ZrWTe8 in P422, tetragonal by WC -> V/N 30 Å^3/atom
α-LiAlO2 by RPBE -> V/N 9 Å^3/atom; vs observed: LiAlO2 (P41212): volume 10.52 Å³/atom (diffraction)
SiGe2N4 in P21/m by PET-MAD-S 1.6 (machine-learned potential) -> V/N 12 Å^3/atom
ordered Ga0.6Al0.4Sb in R3m, rhombohedral, +4.5% biaxial strain parallel to (0001) by DFT (PBE) -> V/N 32 Å^3/atom
NaYF4 in R-3m, +1.5% uniaxial strain along [0001] by DFT (PBE) -> V/N 14 Å^3/atom
PbSi3 in P-4m2 by DFT (PBEsol) -> V/N 24 Å^3/atom
SnZnSi2O6 in C2/c, monoclinic, +2.25% biaxial strain parallel to (100) by CHGNet 0.3.0 (machine-learned potential) -> V/N 15 Å^3/atom
AgCd2AlS4 in Pmn21, orthorhombic by DFT (PBEsol) -> V/N 23 Å^3/atom
CdMg3S2Se2 in P3m1, trigonal by PET-OMAD-S (machine-learned potential) -> V/N 25 Å^3/atom
LaTiTaO6 in P312, trigonal by DFT (PBE) -> V/N 14 Å^3/atom
zircon-type ScPO4 in I41/amd, tetragonal by SevenNet-l3i5 (machine-learned potential) -> V/N 11 Å^3/atom; vs observed: volume 10.50 Å³/atom (diffraction)
CsSb2Se6 in Fd-3m, cubic, under 3 GPa by DFT (PBE) -> V/N 32 Å^3/atom
Cd6SSe5 in C2/m, monoclinic by PET-OMat-S (machine-learned potential) -> V/N 23 Å^3/atom
Na2TaNbO6 in R3 by SevenNet-0 (machine-learned potential) -> V/N 12 Å^3/atom
LiCrRu2 in Fm-3m, cubic, +1% biaxial strain parallel to (001) by DFT (PBEsol) -> V/N 12 Å^3/atom
PbGeO2 in Cm by rev-vdW-DF2 -> V/N 17 Å^3/atom
Na3SbO4 in P-43n, cubic, -2% biaxial strain parallel to (111) by PW91 -> V/N 16 Å^3/atom; vs observed: unstrained Na3SbO4 (P2/c): volume 12.21 Å³/atom (diffraction)
TiZrO4 in Cmmm by rigid-ion Morse (force field) -> V/N 12 Å^3/atom
2H-WTe2 by DFT-LDA -> V/N 24 Å^3/atom
ordered Ta0.5Nb0.5C in P-6m2, hexagonal, -1.6% biaxial strain parallel to (0001) by r2SCAN+SOC -> V/N 11 Å^3/atom
VMoO5 in I4mm, tetragonal by r2SCAN meta-GGA -> V/N 16 Å^3/atom; vs observed: VMoO5 (P4/n): volume 13.30 Å³/atom (diffraction)
PdFe in P4/mmm, tetragonal by PET-OMat-S (machine-learned potential) -> V/N 14 Å^3/atom
Pb2ZrTiO6 in Pmm2, orthorhombic by AM05+U -> V/N 14 Å^3/atom
ordered MoS1.5Se0.5 in P3m1, trigonal by PET-MAD-S 1.6+D3(BJ) (machine-learned potential) -> V/N 18 Å^3/atom
SrZrO2Se in P4/mmm, tetragonal by DFT (PBE) -> V/N 19 Å^3/atom
Ga3NPAs in Cm, monoclinic, -2% biaxial strain parallel to (001) by PET-MAD-S 1.6 (machine-learned potential) -> V/N 17 Å^3/atom
Sr2ZrRuO6 in I4/m, tetragonal, -3% biaxial strain parallel to (001) by MACE-MPA-0 (machine-learned potential) -> V/N 13 Å^3/atom
Hf2SnGeO8 in Immm, +0.5% biaxial strain in the (100) plane by DFT (PBEsol) -> V/N 12 Å^3/atom
PtCuGa6 in P-6m2, hexagonal by DFT (PBEsol) -> V/N 17 Å^3/atom
ordered W0.5Mo0.5S2 in P-6m2, hexagonal by DFT-LDA -> V/N 17 Å^3/atom
Ca2TiSnO6 in P4/mmm, tetragonal by DFT (PBEsol) -> V/N 12 Å^3/atom
InAl2P3 in P3m1 by DFT (PBEsol) -> V/N 22 Å^3/atom